Formula & Symmetry & Case & Functional & Remark & Bulk modulus [GPa] & observed \\
\hline
intermetallic MgFeIr2 & Fm-3m, #225 & - & r2SCAN & - & 208 & - \\
In4AlP5 (indium aluminum phosphide) & I-4m2, #119 & - & PET-OMat-S (machine-learned potential) & - & 63 & - \\
intermetallic Ni2AuAl & P4/mmm, #123 & - & r2SCAN & - & 181 & - \\
BaScGeF & P4/nmm, #129 & with the lattice vectors of BaScSiF & r2SCAN & - & 45 & - \\
Hf3ZrBi2P2 (hafnium zirconium bismuth phosphide) & P3m1, #156 & - & PBEsol & - & 121 & - \\
intermetallic La3Li3Bi4 & I-43d, #220 & - & MACE-MPA-0 (machine-learned potential) & - & 41 & - \\
Fe3Ni & P4/mmm & - & r2SCAN & - & 191 & - \\
Ir4As4TeS3 & R3 & - & PBEsol & - & 178 & - \\
In3As2Sb & P31m, #157 & - & PET-OMat-S+D3(BJ) (machine-learned potential) & - & 50 & - \\
cuprous selenide & Pn-3m, #224 & - & r2SCAN & - & 58 & - \\
hexagonal mercury oxide & - & - & r2SCAN+rVV10 & - & 48 & HgO (Pnma): bulk modulus = 44 GPa (powder, high-pressure X-ray diffraction) \\
intermetallic Ba4Al & I4/m, #87 & - & PET-OMAD-S (machine-learned potential) & - & 10 & - \\
LiYbMn2P2 & P-3m1 & - & PET-OMat-S (machine-learned potential) & not the ground state & 98 & - \\
intermetallic NbRhAl5 & P4/mmm, #123 & - & PET-OMAD-S (machine-learned potential) & - & 124 & - \\
Ni2Al3 & I4/mmm & - & r2SCAN & - & 155 & - \\
intermetallic VAu & P2_1/m, #11 & - & PBEsol & - & 185 & - \\